Relaxed structures from a DFT study of interstitial Pd in Cu2O (Pn-3m)

They can include metastable forms and reference structures, such as a clean host or a free molecule. Learned potentials proposed many of the starting structures, and made any amorphous part.

A periodic cell (36 Cu, 18 O and 1 Pd atoms, charge +2, net moment 2 μB), relaxed in DD-RSH-CAM with forces of up to 0.21 eV/Å left:
55
Lattice="0 -4.2466 -8.4931 -8.4931 0 4.2466 -4.2466 8.4931 0" pbc="T T T"
Cu -0.266 -3.971 -8.26
O -3.131 1.141 -7.581
Cu -4.145 2.24 -6.48
Cu -6.364 4.261 -6.368
Cu -4.348 -2.219 -6.255
Cu -2.258 0.139 -6.315
O -9.237 2.861 -5.613
O -5.211 3.236 -5.339
O -5.358 -1.11 -5.159
O -1.346 -0.79 -5.03
Cu -10.366 1.848 -4.481
Cu -8.215 3.98 -4.473
Cu -6.268 2.137 -4.276
Pd -10.62 4.273 -4.266
Cu -8.484 0.006 -4.249
Cu -4.269 0.006 -4.185
Cu -2.177 2.162 -4.246
Cu -4.228 4.294 -4.166
Cu -2.265 -2.091 -4.124
Cu -6.61 -1.818 -4.005
O -3.18 1.074 -3.166
O -7.467 1.151 -3.233
O -7.516 5.157 -3.224
O -7.733 -2.846 -2.876
Cu -8.606 2.223 -2.226
Cu -6.363 4.193 -2.166
Cu -8.599 6.261 -2.215
Cu -6.399 0.1 -2.129
Cu -2.106 0.061 -2.08
Cu -4.234 2.129 -2.123
Cu -4.116 6.49 -2.03
Cu -10.859 4.506 -1.857
Cu -8.804 -1.835 -1.829
O -5.347 -1.089 -1.144
O -9.715 3.24 -1.14
O -5.289 3.182 -1.078
O -5.206 7.587 -1.017
Cu -4.239 -0.03 -0.082
Cu -8.442 4.126 -0.149
Cu -4.207 4.259 -0.061
Cu -6.221 6.344 -0.127
Cu -6.301 2.092 -0.01
Cu -2.206 2.126 0.03
Cu -10.603 6.37 -0.006
Cu -8.542 0.125 0.133
O -7.15 5.046 0.772
O -7.26 1.004 1.118
O -3.273 1.039 1.096
O -11.611 5.348 1.143
Cu -6.105 -0.26 1.823
Cu -8.178 6.088 1.826
Cu -6.232 4.125 2.06
Cu -10.558 4.159 2.127
Cu -8.356 2.02 2.224
O -9.494 3.101 3.229

A periodic cell (36 Cu, 18 O and 1 Pd atoms, charge +1, net moment 1 μB), relaxed in DD-RSH-CAM with forces of up to 0.14 eV/Å left:
55
Lattice="0 -4.2466 -8.4931 -8.4931 0 4.2466 -4.2466 8.4931 0" pbc="T T T"
Cu -0.265 -3.961 -8.269
O -3.134 1.156 -7.569
Cu -4.165 2.237 -6.472
Cu -6.367 4.264 -6.366
Cu -4.335 -2.212 -6.258
Cu -2.248 0.143 -6.319
O -9.232 2.858 -5.588
O -5.233 3.234 -5.336
O -5.36 -1.119 -5.166
O -1.339 -0.796 -5.033
Cu -10.391 1.868 -4.488
Cu -8.225 3.969 -4.454
Cu -8.486 0.006 -4.251
Cu -6.279 2.128 -4.278
Pd -10.629 4.289 -4.302
Cu -4.278 0.004 -4.191
Cu -2.178 2.155 -4.241
Cu -4.242 4.291 -4.163
Cu -2.267 -2.087 -4.126
Cu -6.587 -1.826 -3.986
O -7.44 1.137 -3.213
O -3.192 1.068 -3.167
O -7.513 5.153 -3.231
O -7.735 -2.85 -2.891
Cu -8.59 2.188 -2.209
Cu -6.363 4.19 -2.166
Cu -8.586 6.26 -2.206
Cu -6.391 0.083 -2.109
Cu -2.106 0.064 -2.079
Cu -4.232 2.13 -2.122
Cu -4.126 6.492 -2.035
Cu -8.782 -1.834 -1.831
Cu -10.87 4.468 -1.842
O -5.323 -1.084 -1.143
O -9.688 3.202 -1.127
O -5.276 3.191 -1.076
O -5.21 7.592 -1.007
Cu -4.221 -0.025 -0.086
Cu -8.455 4.128 -0.143
Cu -4.197 4.264 -0.053
Cu -6.221 6.342 -0.124
Cu -6.297 2.098 -0.016
Cu -2.196 2.137 0.032
Cu -10.6 6.362 -0.008
Cu -8.531 0.122 0.126
O -7.161 5.052 0.774
O -7.282 1.036 1.101
O -3.256 1.047 1.097
O -11.633 5.342 1.146
Cu -6.077 -0.241 1.778
Cu -8.201 6.085 1.83
Cu -6.246 4.124 2.065
Cu -10.564 4.174 2.111
Cu -8.364 2.047 2.21
O -9.517 3.107 3.208

A periodic cell (36 Cu, 18 O and 1 Pd atoms), relaxed in DD-RSH-CAM with forces of up to 0.18 eV/Å left:
55
Lattice="0 -4.2466 -8.4931 -8.4931 0 4.2466 -4.2466 8.4931 0" pbc="T T T"
Cu -0.243 -4.015 -8.309
O -3.149 1.117 -7.554
Cu -4.192 2.174 -6.456
Cu -6.356 4.249 -6.381
Cu -4.322 -2.167 -6.264
Cu -2.23 0.11 -6.345
O -9.303 2.941 -5.569
O -5.263 3.174 -5.335
O -5.353 -1.058 -5.192
O -1.288 -0.844 -5.103
Cu -10.437 1.886 -4.488
Cu -8.118 3.962 -4.46
Cu -6.306 2.077 -4.263
Pd -10.497 4.366 -4.272
Cu -8.51 0.026 -4.242
Cu -4.26 0.011 -4.196
Cu -2.17 2.137 -4.226
Cu -4.275 4.265 -4.199
Cu -2.212 -2.097 -4.147
Cu -6.601 -1.732 -3.981
O -7.461 1.123 -3.167
O -3.185 1.059 -3.153
O -7.439 5.178 -3.213
O -7.672 -2.927 -2.937
Cu -8.592 2.193 -2.166
Cu -8.53 6.275 -2.19
Cu -2.106 0.035 -2.094
Cu -6.392 0.07 -2.073
Cu -4.232 2.118 -2.11
Cu -6.345 4.198 -2.137
Cu -4.177 6.449 -2.089
Cu -8.727 -1.893 -1.894
Cu -10.88 4.428 -1.831
O -5.289 -1.083 -1.124
O -9.69 3.215 -1.083
O -5.28 3.174 -1.064
O -5.234 7.546 -1.041
Cu -4.203 -0.021 -0.051
Cu -8.467 4.15 -0.103
Cu -6.254 6.349 -0.12
Cu -6.319 2.11 -0.003
Cu -2.173 2.155 0.035
Cu -4.215 4.25 -0.038
Cu -10.604 6.364 -0.023
Cu -8.531 0.108 0.081
O -7.213 5.109 0.822
O -7.316 1.033 1.079
O -3.239 1.075 1.105
O -11.662 5.325 1.094
Cu -6.134 -0.214 1.797
Cu -8.26 6.148 1.876
Cu -10.581 4.194 2.094
Cu -6.277 4.172 2.08
Cu -8.396 2.071 2.173
O -9.525 3.134 3.189

A periodic cell (36 Cu, 18 O and 1 Pd atoms, charge -1, net moment 1 μB), relaxed in DD-RSH-CAM:
55
Lattice="0 -4.2466 -8.4931 -8.4931 0 4.2466 -4.2466 8.4931 0" pbc="T T T"
Cu -4.343 4.24 -8.324
O -3.276 0.948 -7.358
Cu -2.158 -0.066 -6.32
Cu -4.245 2.08 -6.264
Cu -4.306 -2.141 -6.226
Cu -6.302 4.228 -6.192
O -5.434 -1.032 -5.274
O -1.103 -1.069 -5.194
O -5.198 3.196 -5.162
Cu -6.747 1.847 -4.972
O -9.95 3.558 -4.92
Cu -4.245 -0.093 -4.251
Cu -2.067 1.975 -4.287
Cu -6.487 -2.062 -4.172
Cu -8.575 -0.083 -4.189
Cu -2.106 -2.149 -4.106
Cu -10.784 2.15 -4.099
Cu -4.196 4.284 -4.098
Cu -8.641 4.418 -3.966
O -7.381 0.974 -3.27
O -2.991 0.783 -3.238
O -7.509 -3.135 -3.081
O -7.355 5.29 -3.008
Cu -8.51 1.995 -2.256
Cu -4.024 1.857 -2.219
Cu -6.371 -0.039 -2.113
Cu -6.18 4.142 -2.105
Cu -10.7 4.238 -2.071
Cu -8.528 -2.096 -2.003
Cu -2.06 -0.172 -1.969
Cu -8.453 6.349 -1.97
Cu -4.318 6.367 -1.881
O -5.049 2.924 -1.223
O -9.624 3.035 -1.2
O -5.318 -1.062 -0.979
O -5.411 7.319 -0.742
Cu -8.231 3.937 -0.432
Cu -6.234 1.994 -0.13
Cu -8.493 0.011 0.042
Cu -4.188 4.084 -0.043
Cu -4.226 0.011 0.067
O -6.655 4.675 0.098
Cu -2.188 2.062 0.164
Cu -10.519 6.384 0.217
Cu -6.698 6.559 0.701
O -7.475 1.187 1.002
O -11.701 5.395 1.238
O -3.203 1.019 1.273
Cu -6.143 4.036 1.728
Pd -8.512 5.028 1.831
Cu -8.566 2.219 2.092
Cu -6.621 0.205 2.28
Cu -10.782 4.207 2.293
Cu -8.555 7.389 2.288
O -9.691 3.086 3.279

A periodic cell (36 Cu, 18 O and 1 Pd atoms, charge +2), relaxed in DD-RSH-CAM with forces of up to 0.23 eV/Å left:
55
Lattice="0 -4.2466 -8.4931 -8.4931 0 4.2466 -4.2466 8.4931 0" pbc="T T T"
Cu -0.272 -3.991 -8.249
O -3.132 1.15 -7.568
Cu -4.166 2.231 -6.463
Cu -6.378 4.262 -6.373
Cu -4.329 -2.168 -6.275
Cu -2.25 0.135 -6.32
O -9.255 2.904 -5.541
O -5.232 3.252 -5.337
O -5.374 -1.115 -5.147
O -1.31 -0.82 -5.071
Cu -10.406 1.878 -4.485
Cu -8.214 3.99 -4.454
Cu -6.301 2.162 -4.287
Cu -2.175 2.153 -4.256
Pd -10.628 4.309 -4.306
Cu -8.487 -0.004 -4.244
Cu -4.26 0.004 -4.193
Cu -4.222 4.296 -4.171
Cu -2.266 -2.077 -4.145
Cu -6.577 -1.815 -3.968
O -7.441 1.142 -3.241
O -3.179 1.074 -3.164
O -7.503 5.164 -3.243
O -7.674 -2.885 -2.921
Cu -8.575 2.175 -2.186
Cu -6.373 4.199 -2.154
Cu -8.579 6.267 -2.2
Cu -6.41 0.067 -2.134
Cu -2.091 0.058 -2.087
Cu -4.227 2.134 -2.123
Cu -4.145 6.479 -2.05
Cu -8.761 -1.864 -1.873
Cu -10.875 4.441 -1.859
O -5.347 -1.087 -1.142
O -9.687 3.228 -1.134
O -5.284 3.182 -1.077
O -5.212 7.581 -0.999
Cu -4.229 -0.032 -0.089
Cu -8.441 4.133 -0.139
Cu -6.223 6.334 -0.116
Cu -6.317 2.113 -0.009
Cu -2.193 2.117 0.031
Cu -4.223 4.271 -0.044
Cu -10.597 6.361 -0.001
Cu -8.527 0.103 0.123
O -7.182 5.074 0.809
O -7.265 1.012 1.101
O -3.266 1.046 1.097
O -11.615 5.339 1.149
Cu -6.092 -0.255 1.789
Cu -8.23 6.12 1.854
Cu -6.255 4.13 2.079
Cu -10.557 4.161 2.129
Cu -8.371 2.045 2.184
O -9.502 3.092 3.231

A periodic cell (36 Cu, 18 O and 1 Pd atoms, charge -1, atomic moments summing to 1 μB), relaxed in r2SCAN:
55
Lattice="0 -4.2466 -8.4931 -8.4931 0 4.2466 -4.2466 8.4931 0" pbc="T T T"
Cu -4.383 4.197 -8.284
O -3.307 0.963 -7.279
Cu -2.149 -0.067 -6.277
Cu -4.365 -2.078 -6.244
Cu -4.288 2.098 -6.168
Cu -6.311 4.28 -6.136
O -5.493 -0.965 -5.294
O -1.081 -1.083 -5.161
Cu -6.791 1.845 -5.176
O -5.266 3.177 -5.029
O -9.939 3.447 -4.989
Cu -6.489 -2.07 -4.194
Cu -8.52 -0.054 -4.176
Cu -4.241 -0.119 -4.232
Cu -2.107 -2.178 -4.094
Cu -10.812 2.118 -4.077
Cu -4.21 4.277 -4.028
Cu -8.68 4.376 -4.019
O -7.317 1.107 -3.352
O -2.952 0.733 -3.214
O -7.498 -3.167 -3.094
O -7.387 5.238 -3.03
Cu -8.509 2.027 -2.284
Cu -6.354 0.018 -2.199
Cu -3.981 1.833 -2.185
Cu -10.691 4.197 -2.08
Cu -6.149 4.165 -2.119
Cu -8.534 6.339 -2.068
Cu -8.534 -2.12 -2.007
Cu -2.078 -0.238 -1.914
Cu -4.325 6.327 -1.828
O -9.609 3.031 -1.157
O -5.026 2.956 -1.234
O -5.352 -1.047 -1.041
O -5.452 7.243 -0.671
Cu -8.181 3.974 -0.469
Cu -6.215 2.004 -0.173
Cu -8.469 0.025 0.045
Cu -4.219 0.035 0.009
Cu -10.523 1.939 -0.007
Cu -4.142 4.058 0.002
O -6.603 4.806 -0.035
Cu -2.18 2.063 0.208
Cu -10.46 6.393 0.258
Cu -6.727 6.595 0.776
O -7.431 1.211 0.982
O -3.254 1.06 1.289
O -11.671 5.396 1.274
Cu -6.149 4.142 1.655
Pd -8.566 4.982 1.815
Cu -8.518 2.237 2.085
Cu -8.566 7.372 2.182
Cu -6.617 0.186 2.272
Cu -10.814 4.157 2.373
O -9.636 3.045 3.327

A periodic cell (36 Cu and 18 O atoms), relaxed in HSE06 with forces of up to 0.16 eV/Å left:
54
Lattice="0 -4.2466 -8.4931 -8.4931 0 4.2466 -4.2466 8.4931 0" pbc="T T T"
O -3.183 1.035 -7.441
Cu -4.252 -2.128 -6.394
Cu -2.122 -0.023 -6.377
Cu -4.232 2.112 -6.383
Cu -6.355 4.234 -6.365
O -5.311 -1.046 -5.352
O -1.052 -1.08 -5.319
O -9.585 3.21 -5.308
O -5.272 3.185 -5.316
Cu -6.36 -2.111 -4.283
Cu -8.501 -0.02 -4.273
Cu -4.223 -0.015 -4.282
Cu -10.632 2.12 -4.252
Cu -6.344 2.122 -4.27
Cu -4.214 4.252 -4.255
Cu -2.108 -2.136 -4.248
Cu -12.719 4.237 -4.242
Cu -8.491 4.249 -4.247
O -7.408 -3.17 -3.207
O -3.132 1.012 -3.209
O -7.428 1.054 -3.231
O -7.41 5.292 -3.185
Cu -6.365 -0.001 -2.169
Cu -8.477 2.114 -2.16
Cu -4.195 2.083 -2.162
Cu -10.599 4.246 -2.155
Cu -8.477 -2.128 -2.137
Cu -2.085 -0.044 -2.128
Cu -6.338 4.217 -2.147
Cu -8.479 6.36 -2.138
Cu -4.227 6.359 -2.116
O -5.304 -1.055 -1.102
O -9.549 3.166 -1.101
O -5.261 3.15 -1.11
O -5.289 7.399 -1.036
Cu -8.486 0.001 -0.024
Cu -4.249 -0.015 -0.011
Cu -10.584 2.09 -0.028
Cu -6.346 2.12 -0.045
Cu -2.128 2.085 -0.004
Cu -8.507 4.244 -0.018
Cu -4.227 4.22 -0.027
Cu -10.603 6.387 -0.022
Cu -6.398 6.366 0.013
O -7.425 1.082 1.022
O -3.187 1.032 1.068
O -11.644 5.32 1.052
O -7.485 5.324 1.067
Cu -6.379 0.027 2.104
Cu -8.495 2.124 2.095
Cu -10.611 4.236 2.116
Cu -6.403 4.26 2.106
Cu -8.535 6.391 2.135
O -9.569 3.153 3.173

A periodic cell (36 Cu, 18 O and 1 Pd atoms), relaxed in HSE06 with forces of up to 0.28 eV/Å left:
55
Lattice="0 -4.2466 -8.4931 -8.4931 0 4.2466 -4.2466 8.4931 0" pbc="T T T"
Cu -0.323 -4.005 -8.263
O -3.153 1.162 -7.558
Cu -4.197 2.224 -6.459
Cu -6.392 4.27 -6.364
Cu -4.342 -2.196 -6.255
Cu -2.245 0.141 -6.348
O -9.279 2.918 -5.594
O -5.269 3.216 -5.325
O -5.346 -1.088 -5.162
O -1.338 -0.822 -5.083
Cu -10.407 1.886 -4.489
Cu -8.21 3.979 -4.448
Pd -10.633 4.357 -4.386
Cu -8.511 0.019 -4.25
Cu -6.309 2.112 -4.264
Cu -2.169 2.161 -4.26
Cu -4.265 0.021 -4.192
Cu -4.264 4.289 -4.191
Cu -2.256 -2.103 -4.149
Cu -6.609 -1.745 -3.952
O -7.449 1.12 -3.188
O -3.18 1.089 -3.17
O -7.478 5.161 -3.216
O -7.716 -2.908 -2.919
Cu -8.584 2.188 -2.2
Cu -8.559 6.266 -2.2
Cu -6.39 0.075 -2.083
Cu -2.117 0.05 -2.097
Cu -4.233 2.139 -2.113
Cu -6.352 4.197 -2.148
Cu -4.164 6.47 -2.06
Cu -8.77 -1.868 -1.88
Cu -10.866 4.445 -1.893
O -5.301 -1.087 -1.132
O -9.688 3.224 -1.141
O -5.284 3.188 -1.052
O -5.26 7.55 -1.031
Cu -4.215 -0.016 -0.075
Cu -8.463 4.135 -0.135
Cu -6.258 6.327 -0.115
Cu -6.32 2.097 -0.006
Cu -2.188 2.162 0.029
Cu -4.206 4.271 -0.039
Cu -10.604 6.348 -0.025
Cu -8.548 0.096 0.095
O -7.195 5.057 0.816
O -7.309 1.007 1.076
O -3.263 1.079 1.085
O -11.657 5.333 1.121
Cu -6.098 -0.247 1.745
Cu -8.241 6.107 1.864
Cu -6.262 4.132 2.091
Cu -10.577 4.187 2.103
Cu -8.376 2.027 2.203
O -9.518 3.115 3.184

A periodic cell (36 Cu, 18 O and 1 Pd atoms, charge -1, atomic moments summing to 1 μB), relaxed in r2SCAN with forces of up to 0.14 eV/Å left:
55
Lattice="0 -4.2466 -8.4931 -8.4931 0 4.2466 -4.2466 8.4931 0" pbc="T T T"
Cu -4.394 4.179 -8.283
O -3.296 0.952 -7.332
Cu -2.154 -0.055 -6.296
Cu -4.344 -2.09 -6.221
Cu -4.268 2.071 -6.204
Cu -6.297 4.263 -6.148
O -5.474 -0.979 -5.27
O -1.089 -1.067 -5.172
Cu -6.778 1.837 -5.156
O -5.241 3.148 -5.057
O -9.925 3.472 -4.981
Cu -6.499 -2.065 -4.185
Cu -8.547 -0.055 -4.164
Cu -4.212 -0.111 -4.239
Cu -2.101 -2.166 -4.098
Cu -10.788 2.123 -4.095
Cu -4.199 4.259 -4.046
Cu -8.673 4.392 -3.993
O -7.334 1.099 -3.343
O -2.935 0.751 -3.218
O -7.52 -3.166 -3.104
O -7.371 5.253 -3.021
Cu -8.502 2.051 -2.276
Cu -6.36 0.018 -2.193
Cu -3.986 1.831 -2.192
Cu -10.692 4.225 -2.085
Cu -6.156 4.154 -2.126
Cu -8.559 -2.112 -2.025
Cu -8.518 6.343 -2.048
Cu -2.08 -0.239 -1.916
Cu -4.345 6.322 -1.836
O -5.052 2.932 -1.242
O -9.604 3.066 -1.158
O -5.349 -1.043 -1.036
O -5.468 7.232 -0.671
Cu -8.169 3.992 -0.453
Cu -6.234 1.999 -0.165
Cu -8.474 0.031 0.043
Cu -4.226 0.024 0.036
Cu -10.527 1.963 -0.022
Cu -4.158 4.041 -0.023
O -6.579 4.79 -0.003
Cu -2.183 2.064 0.204
Cu -10.466 6.393 0.255
Cu -6.754 6.572 0.773
O -7.444 1.211 0.995
O -3.242 1.056 1.294
O -11.687 5.402 1.258
Cu -6.129 4.135 1.689
Pd -8.558 4.986 1.836
Cu -8.529 2.238 2.095
Cu -8.557 7.357 2.209
Cu -6.613 0.188 2.271
Cu -10.831 4.163 2.356
O -9.657 3.056 3.316

A periodic cell (36 Cu, 18 O and 1 Pd atoms, charge -1, atomic moments summing to 1 μB), relaxed in r2SCAN with forces of up to 0.15 eV/Å left:
55
Lattice="0 -4.2466 -8.4931 -8.4931 0 4.2466 -4.2466 8.4931 0" pbc="T T T"
O -3.057 1.125 -7.654
Cu -4.134 2.061 -6.539
Cu -2.139 0.122 -6.44
Cu -6.353 4.135 -6.424
Cu -6.464 0.042 -6.261
Cu -4.346 -2.231 -6.162
Cu -8.232 2.476 -5.699
O -5.314 2.906 -5.459
O -1.193 -0.908 -5.273
O -5.375 -1.011 -5.191
Pd -9.826 4.352 -4.546
Cu -4.442 4.021 -4.321
Cu -4.239 0.045 -4.175
Cu -6.325 1.974 -4.168
Cu -7.418 4.238 -4.21
Cu -12.71 4.287 -4.154
Cu -8.49 0.066 -4.095
Cu -6.532 -1.894 -4.029
Cu -2.133 -1.874 -4.034
O -3.072 1.126 -3.22
O -3.503 5.107 -3.236
O -7.52 -3.104 -2.986
O -7.442 1.091 -2.953
Cu -8.781 2.567 -3.034
O -7.224 5.552 -2.817
Cu -4.213 2.063 -2.101
Cu -4.392 6.296 -2.089
Cu -8.612 -2.034 -1.994
Cu -2.11 0.051 -2.031
Cu -10.546 4.34 -2
Cu -6.421 -0.012 -1.94
Cu -8.501 6.461 -1.901
Cu -6.28 4.33 -1.824
O -9.353 3.203 -1.136
O -5.287 3.044 -0.956
O -5.413 -1.09 -0.857
O -5.325 7.446 -0.932
Cu -10.487 2.203 -0.07
Cu -4.193 4.221 -0.046
Cu -10.744 6.137 0.038
Cu -8.638 0.131 0.073
Cu -4.292 0.051 0.093
Cu -2.162 2.171 0.089
Cu -8.487 4.316 0.089
Cu -6.426 6.375 0.144
Cu -6.388 2.128 0.174
O -3.198 1.099 1.169
O -7.589 1.178 1.169
O -7.536 5.424 1.266
Cu -6.639 -0.306 1.706
O -9.984 6.617 1.979
Cu -10.799 4.113 2.066
Cu -8.587 2.236 2.267
O -9.634 3.32 3.306
Cu -10.63 6.176 3.677
